Simulation summary

DFT-r2SCAN run on WMo2Si6 (C222) finished: longest center-to-vertex distance in the Si coordination polyhedron = 2.678 angstrom
RPBE run on NaLiS₂ (P6₃/mmc), -3% isotropic strain within the (0001) plane finished: strain energy per atom = 9.158 meV atom⁻¹, direction-averaged in-plane stress σ_ip (positive for tension) = -2.315 GPa
SevenNet-l3i5 (machine-learned potential) run on NaYPd₁₀ (P6/mmm), +1.6% uniaxial strain parallel to [0001] finished: cell volume per atom = 18.5 Å³/atom
CHGNet 0.3.0 (machine-learned potential) run on IrCu₂ (P3̄m1), -3% isotropic strain within the (0001) plane finished: cell volume per atom = 12.7 Å³/atom
MACE-MPA-0+D3(BJ) (machine-learned potential) run on NiIBr, nanosheet, biaxial in-plane strain ε = +1% finished: strain energy per atom = 1.366 meV atom⁻¹, avg. in-plane σ_2D (tension > 0) = 0.513 N/m
DFT-PBEsol run on Mo6PtAl (Pm-3), +1.5% uniaxial strain along [110] finished: cell volume per atom = 15.2 Å³/atom
DFT (LDA) run on CoPtNi2 (R-3m) finished: net magnetization = 0.84 μB/atom
optB88-vdW run on Cu₂SbBr (P3m1), using the Cu₂AsBr cell parameters finished: electronic DOS in a window of about ±0.4 eV centered on the Fermi energy = 0.348 states/eV per atom
GW (G0W0@PBE) run on GaAlO₃ (R3m) finished: calculated direct band gap = 5.052 eV [observed: GaAlO3 (alloy, R-3c): band gap 6.45 eV (film, XPS energy-loss onset)]
DFT-PBEsol run on Sn₃Ge₃N₈ (Pm), +0.75% isotropic strain within the (001) plane finished: strain energy per atom = 0.743 meV atom⁻¹, direction-averaged in-plane stress σ_ip (positive for tension) = 1.435 GPa
RPBE run on lanthanum yttrium oxide (P3̄m1), +3.6% isotropic strain within the (0001) plane finished: strain energy per atom = 24.48 meV atom⁻¹, direction-averaged in-plane stress σ_ip (positive for tension) = 6.673 GPa
DFT-PBEsol run on Sr₂RuSnO₆ (I4/m), 2.5 GPa finished: cell volume per atom = 12.4 Å³/atom
DFT-r2SCAN run on CdZn₄S₅ (R3m) finished: calculated direct band gap = 2.113 eV [observed: CdZn4S5 (alloy, F-43m): band gap 3.25 eV (film, 190 nm, optical absorption)]
DFT-PBE run on MoCo (R3̄m), biaxially strained by +1.5% in the (0001) plane, cell otherwise fixed finished: mean nearest-neighbour (NN) spacing = 2.671 angstrom, shortest Mo–X distance (X in the first shell) = 2.671 angstrom, longest center-to-vertex distance in the Mo coordination polyhedron = 2.714 angstrom
PBE+U run on BaP₂V₂O₈ (P3̄) finished: net magnetization = 0.00 μB/atom
DFT-r2SCAN run on Mg₂CdZnO₄ (Pm) (remark: doubtful: it includes the strain energy of another functional's geometry) finished: formation energy per atom = -2.15 eV per atom
DFT-PBEsol run on Hf2ZrSiO8 (I-4m2) finished: calculated band gap = 4.09 eV
PBE+D3(BJ) run on TaWS₄ (P6̄m2) finished: K_0 = 63 GPa
CHGNet 0.3.0 (machine-learned potential) run on PbFe₂O₄ (Cc) finished: cell volume per atom = 16.6 Å³/atom
rev-vdW-DF2 run on Si₄C₃Ge (Pmm2), 6 GPa finished: cell volume per atom = 12.8 Å³/atom
PET-MAD-S 1.6 (machine-learned potential) run on NaCl-type cadmium selenide finished: G_H = 30.31 GPa, Young's modulus E in the Hill approximation = 78.44 GPa, relative energy E_rel (reference: P3221 structure) = 17.53 meV atom⁻¹ [observed: CdSe (P63mc): shear modulus 15.3 GPa, Young's modulus 42.17 GPa (polycrystal, 295 K, from pulse-echo speeds of sound)]
DFT-PBEsol run on alpha-beryllium oxide, +1% isotropic strain within the (0001) plane finished: strain energy per atom = 2.039 meV atom⁻¹, direction-averaged in-plane stress σ_ip (positive for tension) = 5.061 GPa
DFT-PBE run on AgLiClBr (P3m1), +1% isotropic strain within the (101̄0) plane (remark: without LO-TO splitting) finished: top zone-centre optical mode = 269 cm^-1
DFT-PBEsol run on simple cubic tin finished: cell volume per atom = 27.7 Å³/atom [observed: Sn (I41/amd): volume 27.06 Å³/atom (298 K, diffraction)]
PET-OMat-S+D3(BJ) (machine-learned potential) run on HgZnS₂ (P3m1), -3.6% isotropic strain within the (0001) plane finished: lowest optical-branch frequency at the BZ center (negative for an imaginary mode) = 39.80 cm^-1
TPSS run on MnZnO2 (P3m1) (remark: not the ground state) finished: electronic DOS in a window of about ±0.2 eV centered on the Fermi energy = 0.098 states/eV per atom, spin polarization P close to the Fermi level = 78.12 %, maximum spin magnetic moment on a single atom = 4.404 Bohr magnetons
GW (G0W0@PBE) run on rock-salt lithium bromide, 0.5 GPa finished: calculated band gap = 7.24 eV [observed: LiBr (NaCl structure, Fm-3m) at ambient pressure: band gap 7.6 eV]
AM05 run on NiCrS₂Br₂, nanosheet finished: electronic DOS in a window of about ±0.2 eV centered on the Fermi energy = 0.461 states/eV per atom, maximum spin magnetic moment on a single atom = 2.695 Bohr magnetons
GFN1-xTB (tight binding) run on zinc-blende InP (F-43m), +2% biaxial strain in the (001) plane finished: strain energy per atom = 4.953 meV atom⁻¹, direction-averaged in-plane stress σ_ip (positive for tension) = 1.495 GPa
DFT-PBE run on AgCuNiBi (F4̄3m), using the AgCuNiSn cell parameters finished: mean nearest-neighbour (NN) spacing = 2.727 angstrom, average of the 8 shortest interatomic distances from the Bi site = 2.727 angstrom
PBE+D3(BJ) run on InTaCl₈ (P2) finished: cell volume per atom = 27.6 Å³/atom
DFT-r2SCAN run on YScBN₃ (C2/m) finished: hole conductivity effective mass (directional harmonic mean) = 1.172 m_0